Simulation summary

Compound & Symmetry & System & Functional & Remark & Volume per atom [Å³ per atom] & measured \\
\hline
SbB3P4 & Amm2 & - & rVV10 & - & 19.4 & - \\
GeSi$_{2}$O$_{6}$ & C222, #21 & - & BLYP & - & 15.2 & - \\
low-temperature 4H-SrMnO$_{3}$ & - & - & SevenNet-l3i5+D3(BJ) (machine-learned potential) & not the ground state & 12.1 & SrMnO3 (P63/mmc): volume 11.64 Å³/atom (diffraction) \\
Mn$_{3}$Co$_{6}$Ga$_{2}$Sn & P-3m1, #164 & under uniaxial strain of -3.6% in the [0001] direction & PBEsol & - & 11.5 & - \\
NaFeAs & P4/nmm & -1% uniaxial strain along [001] & PET-OMat-S (machine-learned potential) & - & 18.0 & - \\
Mg$_{3}$ZnO$_{4}$ & Cmmm, #65 & - & SevenNet-l3i5+D3(BJ) (machine-learned potential) & - & 9.5 & - \\
Sc$_{3}$Y$_{2}$N$_{5}$ & Immm, #71 & - & PBEsol & - & 12.4 & - \\
wurtzite SiC & - & - & PBEsol & - & 10.3 & volume 10.34 Å³/atom (diffraction) \\
Sn$_{3}$Si$_{4}$Ge$_{7}$ & R3m, #160 & +1.6% isotropic strain within the (0001) plane & GFN1-xTB (tight binding) & - & 25.8 & - \\
PbTi2SiO8 & P3m1 & at 2 GPa & PET-OMAD-S (machine-learned potential) & - & 23.8 & - \\
Li$_{2}$BiAsO$_{6}$ & R3, #146 & - & PBEsol & - & 11.0 & - \\
KLaZr$_{2}$O$_{6}$ & Pmm2, #25 & - & r2SCAN & - & 14.2 & - \\
GaAlNAs & Pmm2 & - & PBE & - & 16.6 & - \\
Ti$_{6}$VC$_{2}$N$_{5}$ & R3m, #160 & +1.5% isotropic strain within the (0001) plane & PET-OMat-S (machine-learned potential) & - & 9.8 & - \\
TaCoW2 & F-43m & +3% biaxial strain in the (001) plane & EAM (force field) & not the ground state & 15.9 & - \\
VNi$_{3}$GeSi$_{3}$ & Pm, #6 & - & PET-OMat-S (machine-learned potential) & - & 13.0 & - \\
Mn3Pt & P63/mmc & +1.5% uniaxial strain along [1-100] & PET-OMat-S (machine-learned potential) & - & 12.1 & unstrained Mn3Pt (Pm-3m): volume 14.08 Å³/atom (diffraction) \\
In$_{2}$GaAlSb$_{4}$ & R3m, #160 & under uniaxial strain of -1.5% in the [11-20] direction & PET-MAD-S 1.6 (machine-learned potential) & - & 31.8 & - \\
tetragonal CaTiO3 & I4/mcm & +1% biaxial strain in the (001) plane & PBE & - & 11.6 & unstrained CaTiO3 (I4/mcm): volume 11.76 Å³/atom (298 K, diffraction) \\
TiV$_{2}$NbO$_{8}$ & Cmm2, #35 & - & PBEsol & - & 10.4 & - \\
Ba$_{3}$HfTi$_{2}$O$_{9}$ & P4mm, #99 & -3.6% isotropic strain within the (001) plane & PBE & - & 14.1 & - \\
β-Ge$_{3}$N$_{4}$ & - & - & PET-OMat-S (machine-learned potential) & - & 12.7 & - \\
Ni$_{3}$Si & Pm-3m, #221 & 2.5 GPa & CHGNet 0.3.0 (machine-learned potential) & - & 10.6 & - \\
Ti$_{2}$SeS & P-6m2, #187 & - & PET-OMat-S (machine-learned potential) & - & 16.0 & - \\